DFT-LDA gives Zn<sub>5</sub>Ag (P4/mmm) a density of states within about 0.2 eV of the Fermi level of 0.270 states/eV per atom.
HISS predicts that In<sub>2</sub>Al<sub>5</sub>As<sub>4</sub>Bi<sub>3</sub> (R3m) (+0.8% [1-100] uniaxial strain) has a volume of 27.8 Å³/atom.
DFT (PBEsol) predicts that Cs<sub>4</sub>SiGeS<sub>6</sub> (Cm) has an energy of formation of -1.10 eV/atom.
AM05 gives AgAlS<sub>2</sub> (P3m1) a calculated smallest direct gap of 1.933 eV. In the lab, AgAlS2 (chalcopyrite, I-42d) shows a band gap of 3.13 eV.
BEEF-vdW predicts that Cs<sub>2</sub>Pb<sub>2</sub>I<sub>3</sub>Cl<sub>2</sub>Br (Amm2) has an energy of formation of -1.45 eV/atom.
r2SCAN+D3(BJ)-ATM gives A15 Ti3Ir (Pm-3n) a density of states within about 0.2 eV of the Fermi level of 1.238 states/eV per atom.
hybrid DFT (HSE06) gives Ca2SrHf2O7 (I4/mmm) a calculated smallest direct gap of 5.484 eV.
DFT (PBEsol) predicts that Zn<sub>5</sub>S<sub>3</sub>Te<sub>2</sub> (R3m) has a bulk modulus of 63 GPa.
DFT (PBEsol) gives WAu<sub>2</sub> (Immm) (remark: without LO-TO splitting) a top optical phonon of 154 cm-1.
DFT (r2SCAN) predicts that hexagonal CrSi<sub>2</sub> has a lattice constant a of 4.366 Å, a lattice constant c of 6.316 Å, a density of 5.167 g/cm³, a mean distance to the nearest neighbour of 2.453 Å, a shortest distance from Si to its first shell of neighbours of 2.452 Å and a longest distance from Si to its first shell of neighbours of 2.525 Å. Experiment gives it a = 4.42, c = 6.35 Å (C40) and a density of 4910 kg/m³, or 4.91 g/cm³ (C40).
vdW-DF-C09 predicts that MoAs<sub>2</sub> (Cmc2<sub>1</sub>) has a density of states within about 0.2 eV of the Fermi level of 0.208 states/eV per atom.
DFT (r2SCAN) gives CaAl<sub>2</sub>Te<sub>4</sub> (P4/nbm) a calculated band gap of 1.73 eV.
PET-MAD-S 1.6 (machine-learned potential) gives ScIn<sub>3</sub>BN<sub>5</sub> (R3m) an energy of formation of -0.30 eV/atom.
DFT-LDA predicts that Au<sub>3</sub>In (P4/mmm) has a lowest optical phonon at the zone centre (negative if imaginary) of 74.43 cm⁻¹.
HISS gives NbNi<sub>5</sub> (Cmmm) a density of states within about 0.2 eV of the Fermi level of 0.410 states/eV per atom.
DFT (r2SCAN) predicts that BaCdOS (P6<sub>3</sub>mc) has a lowest optical phonon at the zone centre (negative if imaginary) of 46.86 cm⁻¹, a mean electronic relative permittivity of 4.566, a long-wavelength refractive index (mean over directions) of 2.137 and a birefringence (extraordinary less ordinary index) of -0.176.
rVV10 predicts that SrOBr (C2/m) (cell parameters taken from CaOBr) has a lowest optical phonon at the zone centre (negative if imaginary) of 60.79 cm⁻¹.
DFT-LDA gives K<sub>2</sub>O (P4<sub>2</sub>/mnm) a volume of 23.7 Å³/atom. In the lab, K2O (Fm-3m) shows a volume of 22.22 Å³/atom (diffraction).
DFT (r2SCAN) predicts that Ag5H3F2 (C2/m) has a density of states within about 0.2 eV of the Fermi level of 0.092 states/eV per atom.
r2SCAN+rVV10 predicts that Pb<sub>3</sub>SnS<sub>4</sub> (Amm2) (-0.8% (001) biaxial strain) has a volume of 25.0 Å³/atom.
rSCAN predicts that Co<sub>2</sub>NiSi<sub>6</sub> (P-3m1) has an energy of formation of -0.42 eV/atom.
hybrid DFT (HSE06) predicts that B4PAsSb2 (Pmm2) (at 2 GPa) has a longest distance from P to its first shell of neighbours of 2.039 Å and a change in volume of -1.481 %.
hybrid DFT (HSE06) predicts that ZrMoZn<sub>6</sub> (P4/mmm) has an energy of formation of 0.14 eV/atom.
hybrid DFT (HSE06) gives wolframite-type InVO<sub>4</sub> (P2/c) (-1.5% (001) biaxial strain) a calculated band gap of 3.03 eV.